DFT results

Task: estimate the GGA-PBEsol result for a (010) slab of Cr2O3 (thickness of about 8 Å, with substitution of the outermost Cr by V).
Answer: average nearest-neighbor distance ⟨d_NN⟩ 1.935 Å, height difference Δz between the highest and lowest atoms 6.598 Å and nearest-neighbor distance between a substituted site and the rest of the film 1.890 Å

Task: estimate the GGA-PBEsol result for Be3MnSe4 (space group No. 215) (remark: not the ground state).
Answer: calculated electronic band gap 1.10 eV

Q: What does r2SCAN+SOC give for Pb substituting for As (8-fold site) in Ta2As3P (space group C2/m) (1 in 18) (remark: doubtful: it includes the strain energy of another functional's geometry)?
A: The energy of substitution is 2.33 eV.

Task: estimate the GGA-PBEsol result for AgSc5Se4S4 (space group No. 44).
Answer: formation energy from the elements -1.61 eV per atom

Task: estimate the r2SCAN+D3(BJ) result for a Se_Br center in ZrSnBr6 (space group No. 148) (site fraction 1/24).
Answer: net magnetic moment of the simulation cell (spin only) 1 μ_B and maximum local spin moment 0.277 μ_B

Task: estimate the PET-OMAD-S (machine-learned potential) result for chalcopyrite CdSiAs2.
Answer: formation energy from the elements -0.10 eV per atom
When it is measured, the formation enthalpy is -74.5 kJ/mol.

Q: What does HISS give for scheelite-type VScO4 (001) (10.5 Å thick layer)?
A: The calculated electronic band gap is 4.85 eV.
In the lab, bulk VScO4 (I41/amd) shows an optical gap of 3.49 eV (77 K, lowest band of the luminescence excitation spectrum).

Task: estimate the GGA-PBEsol result for the (100) surface of Sc4GeS3 (space group I4/mmm) (13.1 Å film).
Answer: D(E) averaged from about 0.2 eV below to about 0.2 eV above E_F 0.398 states/eV per atom

Q: What does optB86b-vdW give for hexagonal MoSi2?
A: The atomic volume is 13.5 Å³/atom.
When MoSi2 (I4/mmm) is measured, the volume is 13.42 Å³/atom (diffraction).

Q: What does r²SCAN give for a Ti_Zr center (site 3 of 4) in Zr4HfCN4 (space group No. 107) (site fraction 1/20)?
A: The energy of substitution is 0.40 eV.

Q: What does PET-OMat-S+D3(BJ) (machine-learned potential) give for a V_Hg⁰ center (next to 1 Se and 3 Te) in Zn2Hg2SeTe3 (space group No. 156) (32-atom cell, chemical potentials of the pure elements)?
A: The formation energy is 0.88 eV.

Q: What does HSE give for SnScSr (100) (space group No. 129) (7.2 Å thick layer) (remark: doubtful: it includes the strain energy of another functional's geometry)?
A: The γ_surf is 0.90 J m⁻².

Task: estimate the SevenNet-0 (machine-learned potential) result for Cs4IrSO3 (space group Cm).
Answer: θ_D from elastic constants 129.1 K

Q: What does MS-PBEl give for marcasite-type OsTe2 (100) (10.5 Å thick layer) (remark: doubtful: it includes the strain energy of another functional's geometry)?
A: The γ_surf is 1.67 J m⁻².

Q: What does HSE give for Mn substituting for Fe in Sc6FeTe2 (space group P-62m) (16.7% Mn)?
A: The net magnetic moment of the simulation cell (spin only) is 15.62 μ_B and the maximum local spin moment is 3.555 μ_B.

Task: estimate the GGA-PBEsol result for Al2Ga3N2As3 (11-20) (space group No. 160) (3.7 Å thick layer).
Answer: ionization potential 5.56 eV

Task: estimate the SCAN+rVV10 result for a V_Al⁰ center in AlAg2BaSe4 (space group No. 23) (32-atom cell, chemical potentials of the pure elements) (remark: doubtful: it includes the strain energy of another functional's geometry).
Answer: formation energy 4.70 eV

Q: What does rev-vdW-DF2 give for MnZr2Hf3 (100) (space group No. 65) (7.3 Å thick layer) (remark: doubtful: it includes the strain energy of another functional's geometry)?
A: The γ_surf is 1.90 J m⁻².

Q: What does DFT-LDA give for a neutral vanadium antisite on the niobium site in VNbC (space group No. 12) (36-atom cell, chemical potentials of the pure elements) (remark: doubtful: it includes the strain energy of another functional's geometry)?
A: The formation energy is 0.17 eV.

Q: What does HSE give for a P_N center (next to 3 Ga and 3 In) in GaIn2Sc3N6 (space group No. 164) (site fraction 1/18)?
A: The calculated maximum bandgap in the neighbourhood of the Fermi energy is 1.563 eV and the calculated energy gap between occupied and unoccupied states is 1.563 eV.

Q: What does r²SCAN give for Ni11CoFe4 (space group No. 123)?
A: The D(E) averaged from about 0.4 eV below to about 0.4 eV above E_F is 0.592 states/eV per atom, the spin polarisation near the Fermi level is -52.68 % and the maximum local spin moment is 3.138 μ_B.

Task: estimate the DFT-LDA result for Ga6P5Sb (space group No. 8) (remark: doubtful: it includes the strain energy of another functional's geometry).
Answer: formation energy from the elements -0.20 eV per atom

Q: What does r²SCAN give for AlGaIn2N2P2 (space group No. 6)?
A: The enthalpy of mixing ΔH_mix from the R3m end members Ga3AlN2P2 and In3AlN2P2 is -12.98 meV/atom.

Q: What does r2SCAN+SOC give for GaInP2 (010) (space group No. 8) (4.0 Å thick layer)?
A: The ionization potential is 5.70 eV.

Task: estimate the r²SCAN result for NiMnGe (001) (space group No. 62) (14.0 Å thick layer).
Answer: γ_surf 1.71 J m⁻²

Q: What does DD-RSH-CAM give for a Zn_Mn center in NiMnAc2O6 (space group No. 12) (site fraction 1/4)?
A: The calculated maximum bandgap in the neighbourhood of the Fermi energy is 0.967 eV, the calculated energy gap between occupied and unoccupied states is 0.257 eV, the net magnetic moment of the simulation cell (spin only) is 15 μ_B and the maximum local spin moment is 3.126 μ_B.

Task: estimate the HSE result for a S_Te center in HgCd2Se2Te (space group No. 156) (site fraction 1/4) (remark: doubtful: it includes the strain energy of another functional's geometry).
Answer: energy of substitution -0.05 eV

Q: What does r²SCAN give for Ga substituting for Al (site 5 of 5) in CoPtNi3Al5 (space group P4mm) (1 in 20)?
A: The cell parameter a is 2.855 Å, the unit-cell parameter c is 14.95 Å, the ⟨d⟩ from the doped site to its 8 NNs is 2.485 Å and the change in cell volume per atom is 0.065 %.

Q: What does HSE give for a Cu_i⁰ center in MnScLi2S4 (space group No. 10) (32-atom cell, chemical potentials of the pure elements) (remark: doubtful: it includes the strain energy of another functional's geometry)?
A: The formation energy is -0.36 eV.

Task: estimate the GGA-PBEsol result for ZnNi6Ru (space group No. 123).
Answer: atomic volume 11.0 Å³/atom

Q: What does MACE-MPA-0 (machine-learned potential) give for AgAu2Nb (11-20) (space group No. 160) (7.3 Å thick layer)?
A: The γ_surf is 1.16 J m⁻².

Q: What does r²SCAN give for As substituting for N (site 3 of 5) in Hf3Zr3CN5 (space group Pmm2) (1 in 10)?
A: The D(E) averaged from about 0.4 eV below to about 0.4 eV above E_F is 0.283 states/eV per atom.